Calculated properties

As measured, undoped Ti2Sr3O7 (layered perovskite, I4/mmm) has a band gap of 3.2 eV. B1WC predicts that Sc substituting for Ti in n = 2 Ruddlesden–Popper Ti$_2$Sr$_3$O$_7$ (1 of 8 replaced) (remark: doubtful: the moment doesn't fit the electron count, so bands are partly filled on this k-mesh) has a calculated largest spacing between adjacent energy levels near the Fermi level of 2.571 eV, a calculated energy of the lowest unoccupied state relative to the highest occupied state of 0.000 eV, a net spin magnetic moment per cell of 0.500 μB and a largest single-site spin moment (m$_{max}$) of 0.105 μB. HSE06 hybrid DFT predicts that In$_2$ScRbCl$_6$ [R3] has a calculated largest spacing between adjacent energy levels near the Fermi level of 3.875 eV and a calculated energy of the lowest unoccupied state relative to the highest occupied state of 3.875 eV. HLE16 predicts that Sr2BN2F [Pnma] has a calculated largest spacing between adjacent energy levels near the Fermi level of 4.120 eV and a calculated energy of the lowest unoccupied state relative to the highest occupied state of 4.120 eV. HSE06 hybrid DFT predicts that Fe substituting for Ga in ordered In$_{0.6}$Ga$_{0.4}$As$_{0.6}$Sb$_{0.4}$ [F222] (1 of 6 replaced) has a calculated largest spacing between adjacent energy levels near the Fermi level of 0.288 eV, a calculated energy of the lowest unoccupied state relative to the highest occupied state of 0.288 eV, a net spin magnetic moment per cell of 5 μB and a largest single-site spin moment (m$_{max}$) of 3.693 μB. Experiment gives Ca3N2 (α, anti-bixbyite, Ia-3) a band gap of 1.55 eV. HSE06 hybrid DFT gives beta-calcium nitride a calculated largest spacing between adjacent energy levels near the Fermi level of 1.730 eV and a calculated energy of the lowest unoccupied state relative to the highest occupied state of 1.730 eV. Measurements on ZnIn2Se4 (phase not stated) find a band gap of 1.82 eV (single crystal, photoelectric measurements). sX-LDA predicts that zinc indium selenide [P$\bar{4}$2m] has a calculated largest spacing between adjacent energy levels near the Fermi level of 1.501 eV and a calculated energy of the lowest unoccupied state relative to the highest occupied state of 1.501 eV. r2SCAN+rVV10 gives Cl substituting for F (site 1 of 2) in a sheet of TaPdF$_6$ (1 of 24 replaced) a calculated largest spacing between adjacent energy levels near the Fermi level of 1.603 eV and a calculated energy of the lowest unoccupied state relative to the highest occupied state of 0.000 eV. HSE06 hybrid DFT predicts that Se substituting for O (site 3 of 4) in hexagonal GaYO$_3$ [P6$_3$cm] (1 of 18 replaced) has a calculated largest spacing between adjacent energy levels near the Fermi level of 3.548 eV and a calculated energy of the lowest unoccupied state relative to the highest occupied state of 3.548 eV. HSE06 hybrid DFT predicts that AgY$_3$Ca$_3$S$_8$ [R$\bar{3}$m] has a calculated largest spacing between adjacent energy levels near the Fermi level of 1.114 eV and a calculated energy of the lowest unoccupied state relative to the highest occupied state of 1.114 eV. r2SCAN50 predicts that IrS$_2$O$_8$ [C2/m] (remark: doubtful) has a calculated largest spacing between adjacent energy levels near the Fermi level of 5.080 eV. vdW-DF-C09 predicts that a neutral F interstitial in In6AlP7 [R3m] (42-atom cell) has a calculated largest spacing between adjacent energy levels near the Fermi level of 0.857 eV and a calculated energy of the lowest unoccupied state relative to the highest occupied state of 0.000 eV. Measurements on undoped ZnAs2 (monoclinic, P21/c) find a band gap of 1.05 eV (exciton optical spectroscopy). HSE06 hybrid DFT predicts that neutral H at an interstitial site in zinc diarsenide [I4$_1$22] (24-atom host supercell) has a calculated largest spacing between adjacent energy levels near the Fermi level of 0.947 eV and a calculated energy of the lowest unoccupied state relative to the highest occupied state of 0.000 eV. HSE06 hybrid DFT predicts that Ag substituting for Zn in wurtzite-stannite CZTS (1 of 4 replaced) has a calculated largest spacing between adjacent energy levels near the Fermi level of 1.198 eV and a calculated energy of the lowest unoccupied state relative to the highest occupied state of 0.000 eV. HSE06 hybrid DFT gives a neutral B vacancy in SrYBS4 [P21/m] (28-atom cell) (remark: doubtful: the moment doesn't fit the electron count, so bands are partly filled on this k-mesh) a calculated largest spacing between adjacent energy levels near the Fermi level of 2.385 eV, a calculated energy of the lowest unoccupied state relative to the highest occupied state of 0.000 eV, a net spin magnetic moment per cell of 0.750 μB and a largest single-site spin moment (m$_{max}$) of 0.295 μB. r2SCAN0 predicts that a neutral Mo-on-Hf antisite in MoHfSb$_4$ [Cm] (48-atom host supercell) (remark: doubtful) has a calculated largest spacing between adjacent energy levels near the Fermi level of 0.666 eV and a calculated energy of the lowest unoccupied state relative to the highest occupied state of 0.666 eV. HSE06 hybrid DFT gives Nb substituting for Mo (site 2 of 2) in Ba3MoO6 [R-3] (1 in 4) a calculated largest spacing between adjacent energy levels near the Fermi level of 3.193 eV, a calculated energy of the lowest unoccupied state relative to the highest occupied state of 0.578 eV, a net spin magnetic moment per cell of 1 μB and a largest single-site spin moment (m$_{max}$) of 0.145 μB. DD-r2SCANH predicts that ordered AlP$_{0.5}$As$_{0.5}$ [C2] has a calculated largest spacing between adjacent energy levels near the Fermi level of 2.257 eV and a calculated energy of the lowest unoccupied state relative to the highest occupied state of 2.257 eV. r2SCAN meta-GGA predicts that Y substituting for Ba (12-fold site) in Ba3SrNb2O9 [P-3m1] (1 in 9) has a calculated largest spacing between adjacent energy levels near the Fermi level of 3.452 eV and a calculated energy of the lowest unoccupied state relative to the highest occupied state of 0.000 eV. DD-r2SCANH gives a neutral K vacancy defect in TlKCl$_2$ [R$\bar{3}$m] (28-atom host supercell) a calculated largest spacing between adjacent energy levels near the Fermi level of 4.758 eV, a net spin magnetic moment per cell of 1 μB and a largest single-site spin moment (m$_{max}$) of 0.078 μB. HSE06 hybrid DFT predicts that Be$_2$SrP$_2$ [I4/mmm] has a calculated largest spacing between adjacent energy levels near the Fermi level of 1.322 eV and a calculated energy of the lowest unoccupied state relative to the highest occupied state of 1.322 eV. HSE06 hybrid DFT predicts that BaSiSe$_3$ [C2/m] has a calculated largest spacing between adjacent energy levels near the Fermi level of 3.088 eV and a calculated energy of the lowest unoccupied state relative to the highest occupied state of 3.088 eV. rVV10 gives a neutral Ge vacancy defect (site 3 of 3) in ordered Sn$_{0.25}$Ge$_{0.75}$Te [Pm] (32-atom host supercell) a calculated largest spacing between adjacent energy levels near the Fermi level of 0.543 eV and a calculated energy of the lowest unoccupied state relative to the highest occupied state of 0.000 eV. As measured, GeO2 (P3121) has a band gap of 6.6 eV (hexagonal, quartz type). CAM-B3LYP predicts that α-quartz germanium dioxide [P3$_1$21] has a calculated largest spacing between adjacent energy levels near the Fermi level of 8.645 eV and a calculated energy of the lowest unoccupied state relative to the highest occupied state of 8.645 eV. HSE06+D3(BJ) predicts that P substituting for S (site 1 of 2) in CrS2 [R3m] (1 in 32) has a calculated largest spacing between adjacent energy levels near the Fermi level of 0.696 eV and a calculated energy of the lowest unoccupied state relative to the highest occupied state of 0.000 eV.